Computed values

We ran r2SCAN+rVV10 on face-centered cubic lanthanum(100) and found that its surface energy is 0.8 J/m2.

When C5A3 (pentacalcium trialuminate) is calculated with HSE06 hybrid DFT, the volume is 13 Å³/atom. In experiments on it, the volume is 12.70 Å³/atom (diffraction).

We ran RPBE on CaPtIn(210) (Pnma, no. 62) and found that its adsorption energy of whole H2O in RPBE is -0.57 eV.

We ran r2SCAN+rVV10 on alpha-Ga4GeO8 (C2/m, no. 12) and found that its mean electron mass is 0.29 m_e.

We ran B3LYP on PbCd15Se16 (Im-3m, no. 229) and found that its volume is 25 Å³/atom.

When luzonite-type Ga3AlAs4 is calculated with DD-r2SCANH with spin-orbit coupling, the computed band gap is 1.6 eV. When Ga0.75Al0.25As (alloy, F-43m) is measured, the band gap is 1.81 eV (film, 300 K, direct, reflectivity).

When phosphorus tetroxide (C2/c, no. 15) is calculated with r2SCAN+rVV10, the density is 2.64 g/cm³, the energy above competing phases is 75 meV/atom and the cohesive energy is 5.03 eV/atom. In experiments on P4O8 (phase not stated), the density is 2.53 g/cm³.

We ran r2SCAN meta-GGA on Ti6AlC4(130) (Cmcm, no. 63) and found that its work function is 4.0 eV.

We ran r2SCANh on calcium oxide (spin-unpolarized) and found that its energy of formation is -3.2 eV/atom. Measurements on CaO (Fm-3m) find a formation enthalpy of -635 kJ/mol (298 K, Kubaschewski thermochemical tables).

When the neutral zinc vacancy in zinc selenide is calculated with r2SCAN meta-GGA, the change of the net moment by a vacancy is 0.00 μB.

When Cu2Al2Te3Se (C2, no. 5) is calculated with r2SCAN meta-GGA, the volume is 26 Å³/atom.

We ran r2SCAN meta-GGA on Ca7ZnHf12O32 (Cm, no. 8) and found that its volume is 14 Å³/atom.

We ran r2SCAN+rVV10 on MgGa2Te4 (I-4, no. 82) and found that its volume is 32 Å³/atom.

We ran the study of a defect (r2SCAN+rVV10, against HSE06's band edges) on fluorine at an interstitial site in stannite Cu2ZnSiTe4 (I-42m, no. 121) and found that its defect's formation energy in mid-gap, under the growth that favours it is 1.32 eV and its interstitial's formation energy in mid-gap, from its element is -2.92 eV.

When BiMo6Se8 (R-3) is calculated with r2SCAN meta-GGA, the shear modulus is 31 GPa and the Young's modulus is 82 GPa.

We ran RPBE on the (001) surface of Hf3ZrO (C2/m) and found that its adsorption energy of N by RPBE is -3.03 eV.

We ran r2SCAN meta-GGA on Sc2AgAl(100) (P4/mmm, no. 123) and found that its surface energy is 1.6 J/m2.

When AuMo7Se16 (P1, no. 1) is calculated with r2SCAN+rVV10, the shear modulus is 25 GPa and the Young's modulus is 63 GPa.

We ran HSE06 hybrid DFT on Cu2GeS3 (Imm2) and found that its computed band gap is 0.8 eV. As measured, Cu2GeS3 (Cc) has a band gap of 1.65 eV (powder, 295 K, quantum-efficiency edge).

When MgSc2Te4 (C2/m, no. 12) is calculated with HSE06 hybrid DFT, the volume is 29 Å³/atom.

We ran HSEsol on CuAu-I ordered InGaAs2 and found that its energy of formation is -0.4 eV/atom.

When Ca2NiPtP2 (Pmc21) is calculated with r2SCAN meta-GGA, the energy of formation is -1.2 eV/atom.

When Ba16Mn7CrO32 (C2/m, no. 12) is calculated with r2SCANh, the volume is 15 Å³/atom.

We ran r2SCAN meta-GGA on zirconia (Pca21, no. 29) and found that its shear modulus is 107 GPa and its Young's modulus is 273 GPa. Experimentally, ZrO2 (monoclinic, P21/c) has a shear modulus of 97 GPa (polycrystal, extrapolated to zero porosity). Experimentally, ZrO2 (phase not stated) has a Young's modulus of 205 GPa (structural ceramic).